When maleevite (BaSi2B2O8) is calculated with r²SCAN, the heat of formation is -3.00 eV per atom.

When ReGa3 [Cmmm, no. 65] is calculated with GGA-PBE, the magnetic moment is 0.00 Bohr magnetons per atom.

We ran HSE on BaAg2Se2 [I4_1/amd, no. 141] and found that its calculated E_g is 2.80 eV.

When InGaSeS [P-6m2] is calculated with r2SCAN+rVV10 with independent particles and HSE06's gap, the high-frequency dielectric constant ε_∞ in the independent-particle approximation is 6.90, the polarization-dependent absorption edge shift is 0.99 eV, the theoretical maximum solar cell efficiency for a film 500 nm thick is 25.0 % and the abs. coeff. (589 nm) is 2.12 per μm.

When RbLiTiO3 [Cmcm] is calculated with PBEsol, of the electrons alone, at long wavelengths, the refractive index is 1.928 and the optical birefringence is 0.235.

When Pd5HgSe [P4/mmm, no. 123] is calculated with r²SCAN, the flat-surface solar absorptance is 37 %, the plasmonic FOM (−Re ε/Im ε) at 633 nm is 0.29, the optical reflectivity at a wavelength of 633 nm is 62 %, the light transmittance τ_v of a layer of thickness 10 nm under daylight illumination is 23 %, the ΔR between polarizations at 633 nm is 0 points and the mean interband contribution to Im ε between 800 and 2500 nm is 50.0.

When BiSbO3 [P2_1/c, no. 14] is calculated with r2SCAN+rVV10, the density is 7.81 g/cc, the formation energy with respect to competing phases is 49 meV/atom and the atomisation energy per atom is 4.17 eV per atom.

We ran a learned potential, at 300 K with vibrations, on a structure that the potential relaxed and DFT didn't on Pd2Ga [Pnma, no. 62] and found that its volume at room temperature from a machine-learned potential including vibrational effects is 14.45 A^3/atom. As measured, it has a volume of 14.54 Å³/atom (diffraction).